[DFT (PBEsol)] fcc nickel monohydride: dimensionless electron–phonon coupling λ_el-ph = 0.196, 300 K electron mean free path = 17.79 nm
[DFT (PBE)] common salt: effective mass of electrons = 0.40 m_e
[DFT (PBEsol)] NaAs3 (space group R-3m) (remark: doubtful: the cell is unstable against strain in DFT): c11 = 3.83 GPa, c12 = 29.46 GPa, c13 = 11.03 GPa, c33 = 24.08 GPa, c44 = 1.50 GPa
[DFT (PBE)] AgSbTe2 (space group R-3m) (remark: doubtful): mean density of states in a window of roughly ±0.2 eV centred on E_F = 0.249 states/eV per atom
[DFT (PBEsol)] Y2LuB6 (space group R-3m): v_t (polycrystal) = 4.997 km/s, elastic-constant Debye temperature T_D = 722.6 K
[PET-MAD-S 1.6 (machine-learned potential)] TaTiGe2Si2 (space group F222): Voigt–Reuss–Hill shear modulus = 106.6 GPa, isotropic Young's modulus in the Voigt–Reuss–Hill (VRH) scheme = 255.4 GPa, polycrystalline Poisson's ratio ν (Hill average) = 0.198, longitudinal wave velocity of the polycrystalline aggregate = 5.971 km/s, v_t (polycrystal) = 3.663 km/s, elastic-constant Debye temperature T_D = 488.2 K
[DFT-LDA] CdZnS2 (space group P3m1): calculated VBM–CBM gap = 1.30 eV
[DFT (PBEsol)] CaCuO2 (space group P4/mmm), +1% biaxial strain in the (100) plane: volume per atom = 11.6 Å^3/atom
[r2SCAN meta-GGA] moissanite-6H (carborundum), +3% uniaxial strain along [0001]: volume per atom = 10.6 Å^3/atom; vs expt.: unstrained SiC (6-layer polytype, P63mc): volume = 10.36 Å³/atom (diffraction)
[DFT (PBEsol)] BaMg2Sb2 (space group P-3m1), +0.8% biaxial strain in the (0001) plane: strain energy E_s = 1.002 meV per atom, direction-averaged in-plane stress σ_ip (positive for tension) = 0.643 GPa
[DFT (PBEsol)] ordered PdGe0.5Si0.5 (space group P4/mmm): ρλ perpendicular to the c-axis = 9.288 10⁻¹⁶ Ω m², c-axis resistivity–mean free path product = 6.800 10⁻¹⁶ Ω m², polycrystalline Poisson's ratio ν (Hill average) = 0.460
[SCAN] ZrPtGe (space group F-43m): incompressibility = 165 GPa
[PET-OMAD-S (machine-learned potential)] ScAuGe (space group P63mc), +0.5% biaxial strain in the (0001) plane: strain energy E_s = 0.789 meV per atom, direction-averaged in-plane stress σ_ip (positive for tension) = 1.383 GPa
[DFT (PBEsol)] Mo3Ag (space group P4/mmm) (remark: without LO-TO splitting): highest optical phonon frequency at Γ = 260 cm-1
[DFT (PBE)] SrSi2 (space group R-3m) (remark: without LO-TO splitting): highest optical phonon frequency at Γ = 392 cm-1
[DFT (PBEsol)] zincblende zinc monosulfide (space group F-43m), +1.5% biaxial strain in the (001) plane: orientationally averaged effective hole mass (harmonic average) = 0.375 m_e, strain energy E_s = 1.923 meV per atom; vs expt.: unstrained ZnS (zincblende, F-43m): hole mass = 0.59 m_e (300 K)
[HSE06@PBE] Na2HgO2 (space group I4/mmm), -1.5% biaxial strain in the (001) plane: calculated VBM–CBM gap = 3.07 eV
[PET-OMat-S (machine-learned potential)] 3R-calcium disilicide, +2.4% uniaxial strain along [11-20], other dimensions held: strain energy E_s = 5.010 meV per atom, stress along the uniaxial loading direction (positive for tension) = 2.833 GPa
[DFT (PBE)] LiPd (space group P-6m2): ρλ perpendicular to the c-axis = 9.059 10⁻¹⁶ Ω m², c-axis resistivity–mean free path product = 34.18 10⁻¹⁶ Ω m²
[r2SCAN meta-GGA] Heusler LiIrGa2, at 3 GPa: mean density of states in a window of roughly ±0.2 eV centred on E_F = 0.343 states/eV per atom, average Fermi velocity = 8.879 10⁵ m/s
[DFT (PBEsol)] antifluorite disodium selenide: static dielectric constant = 7.2
[SevenNet-0 (machine-learned potential)] InAuPdCu (space group P3m1) (remark: without LO-TO splitting): highest optical phonon frequency at Γ = 187 cm-1
[HSE06@PBE] delafossite silver indium oxide (space group R-3m): calculated VBM–CBM gap = 1.52 eV; vs expt.: band gap = 2.0 eV
[r2SCAN meta-GGA] TiNb2Ru3 (space group P4/mmm): mass per unit volume = 9.704 g/cm^3, mean nearest-neighbour (NN) spacing = 2.695 Å, lattice constant a = 3.072 Å, c lattice constant = 9.736 Å, ⟨d_NN⟩ (Nb site, 14-fold coordination) = 2.913 Å
[DFT (PBEsol)] YScN2 (space group P-4m2): mass per unit volume = 4.223 g/cm^3, mean nearest-neighbour (NN) spacing = 2.149 Å, lattice constant a = 3.578 Å, c lattice constant = 4.971 Å, ⟨d_NN⟩ (Sc site, 4-fold coordination) = 2.118 Å
[PET-MAD-S 1.6 (machine-learned potential)] TiSiC2 (space group P-4m2): Voigt–Reuss–Hill shear modulus = 80.82 GPa, isotropic Young's modulus in the Voigt–Reuss–Hill (VRH) scheme = 212.2 GPa, c11 = 357.2 GPa, c12 = 71.79 GPa, c13 = 142.1 GPa, c33 = 275.9 GPa
[DFT (PBEsol)] AlZrC2 (space group R-3m), on the lattice of HfZrC2: electron-phonon resistivity at 300 K = 32.3 micro-ohm cm
[r2SCANh] hexagonal germanium(IV) oxide: calculated VBM–CBM gap = 4.99 eV; vs expt.: band gap = 6.6 eV (hexagonal, quartz type)
[DFT (PBEsol)] ilmenite-type cadmium metatitanate: effective mass of electrons = 2.18 m_e
[DFT-LDA] D022 HfAl3 (space group I4/mmm): mean density of states in a window of roughly ±0.2 eV centred on E_F = 0.308 states/eV per atom, average Fermi velocity = 6.548 10⁵ m/s
[r2SCAN meta-GGA] NiSi2 (space group Fm-3m), at 10 GPa: dimensionless electron–phonon coupling λ_el-ph = 0.244, 300 K electron mean free path = 16.01 nm
[PET-OMAD-S (machine-learned potential)] layered LiRhO2, -1% biaxial strain in the (0001) plane: strain energy E_s = 1.697 meV per atom, direction-averaged in-plane stress σ_ip (positive for tension) = -2.933 GPa